crystal, space group, case, method, remark, result, experiment
HfZr3O8, Amm2, "-3% biaxial strain in the (001) plane, other dimensions held", PBE, doubtful, m_h* (harmonic average over directions) 1.172 m0, -
NdVO3, Pm-3m, at 3 GPa, PBEsol, -, unit-cell parameter a 3.786 angstrom; crystal density 7.439 g/cm^3; mean nearest-neighbour distance 2.050 angstrom; minimum first-shell distance around Nd 2.677 angstrom; maximum first-shell bond length around neodymium 2.677 angstrom; (V − V_0)/V_0 -1.369 %, "NdVO3 (Pm-3m) at ambient pressure: a = 3.89 Å (diffraction); NdVO3 (perovskite, Pnma) at ambient pressure: density 6.868 g/cm³ (from unit-cell volume)"
Cd3MgS2Se2, Cmm2, -, PBEsol, doubtful, average high-frequency dielectric constant 6.216; mean long-wavelength refractive index 2.493, -
AlN, P6_3/mmc, -, GW (G₀W₀@PBE), -, calculated minimum direct band gap 3.936 eV, "AlN (F-43m): smallest direct gap 5.93 eV (film, spectroscopic ellipsometry)"
YV3Fe4O12, C2/m, -, r2SCAN, -, net magnetization 0.10 μB per atom, -
rock-salt AgF, Fm-3m, +1.2% strain applied along the [001] axis, optB88-vdW, -, E(ε) − E(0) 0.241 meV/atom; uniaxial stress (tension positive) 0.469 GPa, -
InPt, Pm-3m, fixed InRh cell, PBEsol, -, mean nearest-neighbour distance 2.763 angstrom; average distance from the Pt site to its 8 nearest neighbors 2.763 angstrom, -
Ca3Co3In, Pm, -, PBE, -, V/N 21.7 A^3/atom, -
HfSiO4, Cmmm, -, PBEsol, -, crystal density 7.414 g/cm^3; mean nearest-neighbour distance 1.848 angstrom; unit-cell parameter a 6.329 angstrom; b-axis lattice constant 6.501 angstrom; unit cell dimension c 2.945 angstrom; average distance from the Hf site to its 6 nearest neighbors 2.049 angstrom, HfSiO4 (phase not stated): density 6.97 g/cm³
Sr2TiNbO6, P4/mmm, -, MACE-MPA-0 (machine-learned potential), without LO-TO splitting, ω_max(Γ) 562 cm-1, -
Au3Sn, Fm-3m, -, PET-OMat-S (machine-learned potential), -, C11 83.87 GPa; C12 98.63 GPa; C44 8.97 GPa, -
Ni3ISn2N, R3m, -1% strain applied along the [1-100] axis, PBEsol, -, calculated band-gap energy 0.00 eV, -